First-principles data

According to CAM-B3LYP, Ni2LiIO6 (space group R3) (remark: without LO-TO splitting) has a highest phonon wavenumber at q = 0 (without LO–TO splitting) of 729 1/cm.

At the DFT-r2SCAN level, ordered AgBr0.2I0.8 (space group I4/mmm) (+2% biaxial strain in the (110) plane, other dimensions held) (remark: without LO-TO splitting) shows a highest phonon wavenumber at q = 0 (without LO–TO splitting) of 109 1/cm.

According to optB88-vdW, WZrSe2Te2 (space group P3m1) (remark: without LO-TO splitting) has a highest phonon wavenumber at q = 0 (without LO–TO splitting) of 257 1/cm.

According to DFT-PBEsol, Y6C3Se2S (space group C2/m) (+1% biaxial strain in the (001) plane) (remark: without LO-TO splitting) has a highest phonon wavenumber at q = 0 (without LO–TO splitting) of 444 1/cm.

According to DFT-r2SCAN, Ir3Si (space group I4/mcm) (remark: without LO-TO splitting) has a highest phonon wavenumber at q = 0 (without LO–TO splitting) of 436 1/cm.

At the WC level, Pd2Zr (space group I4/mmm) (on the lattice of TiPd2) (remark: without LO-TO splitting) shows a highest phonon wavenumber at q = 0 (without LO–TO splitting) of 223 1/cm.

According to CHGNet 0.3.0 (machine-learned potential), ordered In0.25Ga0.75P0.25As0.75 (space group R3m) (+3% uniaxial strain along [1-100], other dimensions held) (remark: without LO-TO splitting) has a highest phonon wavenumber at q = 0 (without LO–TO splitting) of 192 1/cm.

According to DFT-r2SCAN, NiSbAs (space group Pmn21) (remark: without LO-TO splitting) has a highest phonon wavenumber at q = 0 (without LO–TO splitting) of 263 1/cm.

At the r²SCAN+D3(BJ) level, barium pyrophosphate (Ba2P2O7) (space group C2/m) (remark: without LO-TO splitting) shows a highest phonon wavenumber at q = 0 (without LO–TO splitting) of 1097 1/cm.

According to DFT-PBEsol, Mg4RbP2As (space group P4/mmm) (+1.2% uniaxial strain along [100]) (remark: without LO-TO splitting) has a highest phonon wavenumber at q = 0 (without LO–TO splitting) of 347 1/cm.

According to DFT-HSE06, Mg3Hg2Te5 (space group R3m) (at 2 GPa) (remark: without LO-TO splitting) has a highest phonon wavenumber at q = 0 (without LO–TO splitting) of 287 1/cm.

According to PET-OMat-S (machine-learned potential), NbPt2Ag (space group P4/mmm) (remark: without LO-TO splitting) has a highest phonon wavenumber at q = 0 (without LO–TO splitting) of 202 1/cm.

At the vdW-DF3-opt1 level, InLaF6 (space group Fm-3m) (+2% biaxial strain in the (001) plane) (remark: without LO-TO splitting) shows a highest phonon wavenumber at q = 0 (without LO–TO splitting) of 552 1/cm.

At the DFT-r2SCAN level, ordered Mg0.75Zn0.25S (space group I-42m) (remark: without LO-TO splitting) shows a highest phonon wavenumber at q = 0 (without LO–TO splitting) of 354 1/cm.

At the DFT-PBEsol level, AlInCa (space group P-62m) (remark: without LO-TO splitting) shows a highest phonon wavenumber at q = 0 (without LO–TO splitting) of 253 1/cm.

At the MACE-MPA-0+D3(BJ) (machine-learned potential) level, zinc-blende ZnSe (space group F-43m) (at 1 GPa) (remark: without LO-TO splitting) shows a highest phonon wavenumber at q = 0 (without LO–TO splitting) of 211 1/cm. Experiment gives ZnSe (zinc blende, F-43m) at ambient pressure a highest zone-centre phonon of 205 cm⁻¹ (powder, 300 K, Raman scattering).